Calculations on SrF$_{4}$ (P4/nmm, tetragonal) with HSE yield a net spin moment of 0.00 μ_B/atom.
Calculations on Hg$_{3}$C$_{2}$H$_{2}$ (I2$_{1}$3, cubic) with r²SCAN yield an electronic dielectric permittivity ε$_{el}$ (r2SCAN meta-GGA) of 2.33.
Calculations on Fe2TiO5 (C2/c) with r2SCAN+U yield a largest local moment of 3.84 μB, a magnetization of 0.00 T and a min(E$_{non}$-FM) − E$_{FM}$ of -151 meV per magnetic atom.
Calculations on As₆Br₆O₄S₂ (No. 5) with r2SCAN+D4 yield a formation energy per atom of -0.66 eV per atom.
Experiment gives ScNiSn (Pnma) a volume of 18.03 Å³/atom (diffraction). With GGA-PBE, we obtain for ScNiSn (Pnma, orthorhombic) an atomic volume of 18.3 Å3/atom.
Calculations on Nb$_{2}$Rh$_{6}$B (Fm$\bar{3}$m, cubic) with r²SCAN yield a volumetric mass density of 10.91 g/cm³, a ΔE vs. competing phases of 8 meV atom⁻¹, a cohesive energy per atom of 6.31 eV per atom and a DOS at E$_{F}$ of 0.55 per eV per atom.
With HSE, we obtain for ZrSnCl$_{6}$ (P$\bar{3}$1c, trigonal) a calculated bandgap energy of 3.67 eV.
Calculations on CsSbF6 (R-3m) with PBE0 yield a calculated smallest direct gap of 8.76 eV, a volumetric mass density of 3.66 g/cm³ and a ΔE vs. competing phases of 18 meV atom⁻¹.
With r²SCAN, we obtain for BaAl3Si3 (Pm-3n) a net spin moment of 0.00 μ_B/atom.
Calculations on LiSb(BO$_{3}$)$_{2}$ (Pc, monoclinic) with r²SCAN yield an atomic volume of 11.2 Å3/atom.
Calculations on IrBe$_{3}$ (I4/mmm, tetragonal) with GGA-PBEsol yield a volumetric mass density of 9.56 g/cm³ and a DOS at E$_{F}$ of 0.26 per eV per atom.
Calculations on Rb2NaMnF6 (I4/mmm) with HSE yield a calculated smallest direct gap of 3.62 eV.
With r²SCAN, we obtain for LuHg$_{2}$ (P6/mmm, hexagonal) an atomic volume of 22.8 Å3/atom.
Calculations on Ba$_{3}$RhH$_{5}$ (I4/mcm, tetragonal) with r²SCAN yield an atomic volume of 18.3 Å3/atom.
Calculations on RbGaBr$_{4}$ (Pnma, orthorhombic) with HSEsol yield a net spin moment of 0.00 μ_B/atom.
Calculations on MnFeO$_{3}$ (R$\bar{3}$, rhombohedral) with r2SCAN+U (remark: the magnetic order is undecided) yield a net spin moment of 0.00 μ_B/atom.
Calculations on Fe2Al2O5(OH)3 (Pm) with r2SCAN+rVV10 yield a net spin moment of 0.00 μ_B/atom.
With r²SCAN, we obtain for MgZrAu2 (Fm-3m) a volumetric mass density of 11.30 g/cm³, a ΔE vs. competing phases of -41 meV atom⁻¹, a cohesive energy per atom of 4.21 eV per atom and a DOS at E$_{F}$ of 0.46 per eV per atom.
With GGA-PBE, we obtain for CaO2H2 (P21/c) a net spin moment of 0.00 μ_B/atom.
Calculations on Co$_{2}$SnSe$_{4}$ (Pmn2$_{1}$, orthorhombic) with r²SCAN yield an atomic volume of 25.1 Å3/atom.
Calculations on K2PtAs2 (Cmcm) with HSE yield a calculated bandgap energy of 0.95 eV.
With the learned potential PET-MAD, at its own relaxed structure and not DFT's, we obtain for Cs2Sb4O7 (C2) a volume after relaxation with a machine-learning potential only of 23.03 Å3/atom, an E$_{form}$ (relaxed and evaluated with an ML potential) of -1.465 eV per atom and an energy above the hull after geometry optimization with a machine-learning force field alone of 66 meV atom⁻¹.
With r2SCAN+rVV10, we obtain for MnP9F2 (P-3m1) an atomic volume of 19.3 Å3/atom.
Calculations on Rb$_{2}$NaAu$_{3}$Bi$_{2}$ (R3m, rhombohedral) with HSE yield a calculated smallest direct gap of 1.09 eV.